Computed values

Q: What does PBE+D3 give for SrTl (space group #221) (remark: without LO-TO splitting)?
A: The highest zone-center phonon is 85 cm⁻¹.

Task: estimate the DFT-PBE result for 4H-Ge (-4.5% biaxial strain in (0001), no Poisson relaxation) (remark: without LO-TO splitting).
Answer: highest zone-center phonon 313 cm⁻¹
In experiments on unstrained Ge (diamond type, Fd-3m), the highest zone-centre phonon is 301 cm⁻¹ (Raman scattering).

Q: What does PBE+D3(BJ) give for FeOCl-type TiNBr (remark: without LO-TO splitting)?
A: The highest zone-center phonon is 643 cm⁻¹.

Task: estimate the DFT-PBEsol result for TaSrSe2 (space group #187) (remark: without LO-TO splitting).
Answer: highest zone-center phonon 258 cm⁻¹

Q: What does PET-OMat-S (machine-learned potential) give for IrNi3Sn4 (space group #160) (remark: without LO-TO splitting)?
A: The highest zone-center phonon is 216 cm⁻¹.

Q: What does EAM (force field) give for AlAgCu (space group #74) (remark: without LO-TO splitting)?
A: The highest zone-center phonon is 314 cm⁻¹.

Q: What does MACE-MPA-0 (machine-learned potential) give for Au4OS (space group #215) (remark: without LO-TO splitting)?
A: The highest zone-center phonon is 387 cm⁻¹.

Q: What does PW91 give for trigonal BaSi2 (remark: without LO-TO splitting)?
A: The highest zone-center phonon is 378 cm⁻¹.
In the lab, BaSi2 (orthorhombic, Pnma) shows a highest zone-centre phonon of 486 cm⁻¹ (film, Raman microscopy).

Task: estimate the DFT-PBEsol result for ZrPtSi (space group #216) (remark: without LO-TO splitting).
Answer: highest zone-center phonon 266 cm⁻¹

Q: What does GFN1-xTB (tight binding) give for Zr3TaS8 (space group #10) (remark: doubtful: it relaxed to a cell whose proportions differ from the given one's by over 8%; without LO-TO splitting)?
A: The highest zone-center phonon is 321 cm⁻¹.

Task: estimate the DFT-r2SCAN result for SiGe (space group #11) (biaxial ε_∥ = +1%, (001) plane) (remark: without LO-TO splitting).
Answer: highest zone-center phonon 486 cm⁻¹
As measured, Si0.5Ge0.5 (diamond-type random alloy, Fd-3m) has a highest zone-centre phonon of 490 cm⁻¹ (film, 300 K, Raman scattering).

Q: What does DFT-PBEsol give for HgZnSeTe (space group #156) (biaxial ε_∥ = +3%, (11-20) plane) (remark: without LO-TO splitting)?
A: The highest zone-center phonon is 189 cm⁻¹.

Q: What does DFT-PBE give for rock-salt ScBi (remark: without LO-TO splitting)?
A: The highest zone-center phonon is 181 cm⁻¹.

Task: estimate the DFT (LDA) result for a sheet of FeSe (+2% uniaxial strain along a shortest lattice vector, other dimensions held) (remark: doubtful; without LO-TO splitting).
Answer: highest zone-center phonon 349 cm⁻¹

Task: estimate the DFT (LDA) result for GaAs (space group #216) (constrained to the GaP lattice) (remark: without LO-TO splitting).
Answer: highest zone-center phonon 314 cm⁻¹
In experiments on unstrained GaAs (F-43m), the highest zone-centre phonon is 267.5 cm⁻¹ (zone-centre TO phonon).

Task: estimate the DFT-PBEsol result for a sheet of InSe (remark: without LO-TO splitting).
Answer: highest zone-center phonon 228 cm⁻¹

Q: What does DFT (LDA) give for Sc2InN3 (space group #71) (under +6.75% shear between [100] and [010]) (remark: without LO-TO splitting)?
A: The highest zone-center phonon is 562 cm⁻¹.

Task: estimate the SevenNet-0 (machine-learned potential) result for MgCd2ZnSe4 (space group #160) (remark: without LO-TO splitting).
Answer: highest zone-center phonon 271 cm⁻¹

Q: What does r2SCAN+D3(BJ) give for an atomically thin sheet of ScSbSe2Te (remark: without LO-TO splitting)?
A: The highest zone-center phonon is 262 cm⁻¹.

Task: estimate the DFT-PBEsol result for AlWCO (space group #156) (remark: without LO-TO splitting).
Answer: highest zone-center phonon 858 cm⁻¹

Q: What does DFT-PBE give for 2H-SiC (remark: without LO-TO splitting)?
A: The highest zone-center phonon is 813 cm⁻¹.
As measured, SiC (3C (zinc blende), F-43m) has a highest zone-centre phonon of 797.5 cm⁻¹ (292 K, FTIR reflectance).

Q: What does PET-MAD-S 1.6+D3(BJ) (machine-learned potential) give for AlB3N4 (space group #44) (remark: without LO-TO splitting)?
A: The highest zone-center phonon is 1542 cm⁻¹.

Q: What does DFT-PBE give for B2 CoGa (space group #221) (constrained to the CoAl lattice) (remark: without LO-TO splitting)?
A: The highest zone-center phonon is 246 cm⁻¹.

Q: What does DFT-PBE give for an atomically thin sheet of MoSeTe (uniaxial ε = +3% along the shortest lattice translation) (remark: without LO-TO splitting)?
A: The highest zone-center phonon is 312 cm⁻¹.